First-principles data

La2BiAlO6 [C2/m, #12] by SevenNet-0 (machine-learned potential) → minimum optical phonon frequency ω_min at the Γ point (imaginary modes negative) 62.33 cm-1
SnBiInTe4, sheet, +1.5% biaxial strain in its plane by TPSS → directional harmonic mean hole mass ⟨1/mh*⟩⁻¹ 0.257 m_e
alpha-V2O5 [Pmmn], at 2 GPa by PBE+D3(BJ) → a 3.541 angstrom, b 11.65 angstrom, crystal density 3.485 g/cm³, nearest-neighbor distance averaged over all atoms 1.700 angstrom, shortest O–neighbor distance in the first coordination shell 1.596 angstrom, maximum first-shell bond length around oxygen 2.050 angstrom; vs experiment: V2O5 (Pmmn): a = 3.545, b = 11.498, c = 4.345 Å (diffraction, on the paper's own axes); V2O5 (orthorhombic, Pmmn) at ambient pressure: density = 3.35 g/cm³
VSClBr [Imm2] by rSCAN (remark: doubtful: it includes the strain energy of another functional's geometry) → E_form -1.03 eV atom⁻¹
HfZrS3Se [P3m1, #156], +2% uniaxial strain along [0001], other dimensions held by PBE+D3(BJ) → directional harmonic mean hole mass ⟨1/mh*⟩⁻¹ 0.292 m_e, E(ε) − E(0) 0.989 meV atom⁻¹, applied uniaxial stress (σ > 0 for tension) 0.766 GPa
L12 NiAu3 [Pm-3m, #221] by WC → volume 15.5 Å^3/atom
ReSTe [F-43m, #216] by HSE06 → calculated bandgap energy 0.57 eV
CaSi2 (calcium disilicide) [Fm-3m, #225] by SevenNet-l3i5 (machine-learned potential) → volume 24.7 Å^3/atom; vs experiment: CaSi2 (P-3m1): volume = 22.25 Å³/atom (diffraction)